We ran WC on a (010) film of Fe2P2O7 (about 12 Å thick, with Sn for the outermost Fe) and found that its magnetic moment is 0.5 μB/atom.
We ran GGA-PBEsol on a neutral He interstitial in SrPtWO6 (P312) (27-atom cell, from the pure elements) and found that its formation energy is 0.5 eV.
When undoped MgB7 (Imma) is measured, the band gap is 1.9 eV (single crystal, UV-vis spectroscopy). We ran rMS-RPBEl on Sb_Mg (12-fold site) in magnesium heptaboride (#12) (1 in every 8 substituted) (remark: doubtful) and found that its theoretical widest gap near the Fermi level is 0.616 eV.
We ran r2SCAN+SOC on ZnGa8Al2 (P4/mmm) and found that its density of states within about 0.4 eV of the Fermi level is 0.354 states/eV per atom.
When the (001) facet of Sc3Zr2Co2 (#12) (7.4-Å-thick slab) is calculated with GGA-PBEsol, the theoretical band gap is 0.0 eV.
We ran optB88-vdW on neutral Ba_i in Ba2Pd3AgSb4 (#115) (supercell of 30 atoms) and found that its density of states within about 0.4 eV of the Fermi level is 0.439 states/eV per atom.
We ran r2SCAN+D3(BJ) on neutral O_i in PtTiNb2S8 (#156) (36 atoms per supercell, pure elements as reference) and found that its formation energy is -0.3 eV.
When Mg7AgSi4 (P-1) (close pair) is calculated with GGA-PBEsol, the density of states within about 0.4 eV of the Fermi level is 0.279 states/eV per atom and the interaction energy of the pair (negative for attraction) is 0.078 eV.
When the (10-10) facet of Cs3Cl2Br (#164) (12.8-Å-thick slab) is calculated with GGA-PBEsol, the electron affinity is 1.7 eV.
We ran MACE-MPA-0 (machine-learned potential) on Ba2HfO4 (#139) and found that its formation energy is -3.3 eV/atom.
We ran HSE06 on a neutral Sr vacancy in SrI4 (P-1) (30-atom cell, Sr-rich) (remark: doubtful: it includes the strain energy of another functional's geometry) and found that its formation energy is 7.4 eV.
We ran GGA-PBEsol on the (110) facet of SrZrPd2 (#123) (4.8-Å-thick slab) (remark: doubtful) and found that its density of states within about 0.2 eV of the Fermi level is 0.678 states/eV per atom.
When the (001) facet of V5Al2 (#12) (13.2-Å-thick slab) is calculated with GGA-PBEsol, the density of states within about 0.2 eV of the Fermi level is 1.216 states/eV per atom.
We ran r²SCAN on neutral V_In (site 3 of 3) in In3Al2N3P2 (#8) (supercell of 30 atoms) and found that its mean outward shift of the defect site's first shell of neighbours is -0.110 Å and its largest shift of a host atom is 0.661 Å.
When Ba3Pd4Zn4 (I-42m) is calculated with HSE06, the density of states within about 0.4 eV of the Fermi level is 0.479 states/eV per atom.
We ran r²SCAN on the (0001) facet of Ru4Rh3 (#176) (4.3-Å-thick slab) and found that its mean distance to the nearest neighbour is 2.519 Å, its distance between the film's outermost nuclei is 2.138 Å and its shortest distance between two atoms is 2.495 Å.
We ran HSE06 on the (100) facet of SrCa2Pd2 (#127) (15.8-Å-thick slab) and found that its density of states within about 0.2 eV of the Fermi level is 0.290 states/eV per atom.
When a (101)-oriented slab of Sc2Sb (ca. 7 Å thick, outermost scandium exchanged for lutetium) is calculated with GGA-PBEsol, the mean distance to the nearest neighbour is 2.949 Å, the height between the outermost atoms is 6.396 Å and the distance from a replaced site to the nearest atom of the rest of the film is 2.876 Å.
When Sr3BiS4 (I4/mmm) is calculated with r²SCAN, the volume is 27 Å³/atom.
Measurements on Pt2Ga3 (P-3m1) find a volume of 15.95 Å³/atom (diffraction). We ran PET-OMat-S (machine-learned potential) on Pt2Ga3 (#12) and found that its volume is 17 Å³/atom.
We ran r2SCAN+D3(BJ)-ATM on Sn_Al (site 1 of 5) in Ga3Al5N7P (#156) (1 in every 15 substituted) (remark: doubtful: the moment doesn't fit the electron count, so bands are partly filled on this k-mesh) and found that its net spin moment of the cell is 0.521 μB and its largest spin moment on one atom is 0.087 μB.
We ran MS-PBEl on neutral V_Zn in TiCoNiZn (#216) (supercell of 32 atoms) and found that its density of states within about 0.4 eV of the Fermi level is 0.698 states/eV per atom.
We ran AM05 on the (11-20) facet of NiAuIn2 (#164) (6.2-Å-thick slab) (remark: doubtful: it includes the strain energy of another functional's geometry) and found that its surface energy is 1.1 J/m2.
We ran PET-MAD-S 1.6 (machine-learned potential) on the (100) facet of La4SnSe3 (#139) (12.3-Å-thick slab) and found that its surface energy is 0.5 J/m2.
When O_N in MgZr3N (#47) (1 in every 6 substituted) is calculated with r²SCAN, the density of states within about 0.4 eV of the Fermi level is 0.563 states/eV per atom.
When the (100) facet of TaCo2Ni (#119) (7.2-Å-thick slab) is calculated with HSE06, the density of states within about 0.2 eV of the Fermi level is 0.389 states/eV per atom, the spin polarisation near the Fermi level is 3.07 % and the largest spin moment on one atom is 1.944 μB.
When the (100) facet of TiPt5 (#65) (5.8-Å-thick slab) is calculated with r2SCAN+SOC, the density of states within about 0.2 eV of the Fermi level is 0.743 states/eV per atom.
When V2Pt3Se5Te5 (Cm) is calculated with r2SCAN+D3(BJ), the density of states within about 0.4 eV of the Fermi level is 0.381 states/eV per atom, the spin polarisation near the Fermi level is 44.69 % and the largest spin moment on one atom is 1.497 μB.
We ran LDA on Pb_S (site 3 of 3) in titanium trisulfide (#11) (1 in every 24 substituted) (remark: doubtful: the moment doesn't fit the electron count, so bands are partly filled on this k-mesh) and found that its net spin moment of the cell is 0.633 μB and its largest spin moment on one atom is 0.091 μB.
When CsScUSe5 (Cmcm) is calculated with GGA-PBEsol, the lattice constant a is 3.930 Å, the lattice constant b is 21.18 Å and the lattice constant c is 10.63 Å.
We ran r²SCAN on neutral Na_i in Na5H4F (#166) (supercell of 30 atoms) and found that its largest shift of a host atom is 1.393 Å.
When the (10-10) surface of PtNi3 (R-3m) (6.0 Å film) is calculated with BEEF-vdW (remark: doubtful: it includes the strain energy of another functional's geometry), the surface energy is 1.9 J/m2.